DFT results

Formula  Symmetry  System  Method  Result  experiment
HfTa3C4  Pm-3m  on the lattice of Ta3NbC4  PET-OMat-S (machine-learned potential)  G_VRH 193.4 GPa; modulus of elasticity (Hill average) 482.0 GPa; C11 681.0 GPa; C12 134.8 GPa; C44 153.0 GPa; isotropic Poisson ratio (VRH) 0.246  -
Ge5Si11  Pm  +1% biaxial strain in the (001) plane  PBEsol  volume 21.3 Å3/atom  -
Fe4CoPdNi2  Amm2  +4.5% biaxial strain in the (001) plane, other dimensions held  PBEsol  DOS near EF (about ±0.2 eV) 1.018 states/eV per atom; spin polarization near the Fermi level -69.48 %; maximum local spin moment 2.805 μ_B; energy difference ΔE with respect to the unstrained lattice 58.53 meV atom⁻¹; average in-plane stress (tensile positive) 15.76 GPa  -
Ga2AlP2As  P3m1  -  PBE  ΔHf -0.44 eV per atom  -
ordered GaSe0.875S0.125  Cm, #8  -  r2SCAN+D4  calculated direct band gap 1.339 eV  -
ordered In0.5Al1.5O3  R3, #146  -1.2% biaxial strain in the (0001) plane  PBEsol  calculated electronic band gap 3.78 eV  -
S4 Zr3  Cmmm, #65  -3% biaxial strain in the (100) plane  GFN1-xTB (tight binding)  DOS near EF (about ±0.2 eV) 3.374 states/eV per atom; average in-plane stress (tensile positive) -2.805 GPa  -
Ga5 In1 P6  Cm, #8  -  HSE06@PBE  calculated direct band gap 1.799 eV  -
Cd1 O6 Rb2 S1 Se1  R-3m, #166  R-3m order with 0% unlike pairs  PBEsol  volume 16.4 Å3/atom  -
Al3GaN4  Pm  -  rev-vdW-DF2  ΔHf -1.36 eV per atom  -
6H-ZnS  P63mc  +1.6% biaxial strain in the (0001) plane  PBEsol  volume 19.7 Å3/atom  unstrained ZnS (10-layer polytype, P63mc): volume = 19.76 Å³/atom (diffraction)
Bi5 Sb1 Se2 Te7  P3m1, #156  -  PET-OMat-S+D3(BJ) (machine-learned potential)  ΔHf -0.24 eV per atom  -